Within r2SCAN, HfSi6C2Ge5 (R3m) is found to have a density of states N(E) averaged over approximately E_F ± 0.4 eV of 0.113 states/eV per atom. AcCuF6 (C2/m, No. 12) (at 5 GPa) was studied in LDA, where its maximum local spin moment equals 1.043 μB. Within r2SCAN, SrGa2Al4 (Cmmm) (remark: doubtful: the k-mesh, or the interpolation on it, may be too coarse) is found to have a lattice constant a of 4.358 angstrom and a unit cell dimension c of 4.176 angstrom. When Ba2BiNbO6 (double perovskite, R-3) is measured, the band gap is 2.8 eV (film, 300 K, UV-vis-NIR absorption). Ba2BiNbO6 (C2/m) (-0.8% uniaxial strain along [001]) was studied in GW (G0W0@r2SCAN), where its calculated band gap E_g equals 3.02 eV. Within PET-MAD-S 1.6 (machine-learned potential), C2ScY3 (R-3m, No. 166) is found to have a Θ_D (elastic) of 333.5 K. Al5As3Ga2P4 (R3m, No. 160) was studied in PBEsol (remark: without LO-TO splitting), where its maximum zone-center phonon frequency (no LO-TO splitting) equals 454 cm⁻¹. Within PBEsol, FrCoF6 (R-3) is found to have a min. optical phonon freq. at Γ (imag. as negative) of 41.69 cm⁻¹. B2GaN2P (P3m1, No. 156) was studied in rVV10, where its atomic volume equals 11.1 A^3/atom. Within r2SCAN, Fr2K2OBr2 (I4/mmm) is found to have an atomic volume of 37.0 A^3/atom. AsBr3CdCl3Rb (P1, No. 1) was studied in PBEsol (remark: doubtful), where its directionally averaged hole effective mass (harmonic mean) equals 4.118 m₀. Mg4S2SeTe (Pmm2, No. 25) was studied in PBEsol (remark: doubtful), where its directionally averaged hole effective mass (harmonic mean) equals 0.652 m₀. Within PBEsol, InGa2BSb4 (R3m) is found to have a density of states N(E) averaged over approximately E_F ± 0.2 eV of 0.083 states/eV per atom, a modulus of rigidity (Hill average) of 29.22 GPa, a Young's modulus (Voigt–Reuss–Hill average) of 74.47 GPa, a single-crystal elastic constant C11 of 91.97 GPa, a single-crystal elastic constant C12 of 34.96 GPa and a single-crystal elastic constant C13 of 30.58 GPa. Within PBEsol, BPd (P4/nmm, No. 129) is found to have an atomic volume of 10.9 A^3/atom. Within PBEsol, CdSe3Zn2 (Imm2, No. 44) (at 1 GPa) (remark: doubtful) is found to have an ε(0) of 10.6. AlAuBa2 (P3m1, No. 156) was studied in LDA (remark: doubtful: it includes the strain energy of another functional's geometry), where its ΔH_f equals -0.30 eV per atom. Within HSE06, Hg4S3Se (Cm) is found to have a calculated E_g (direct) of 0.153 eV.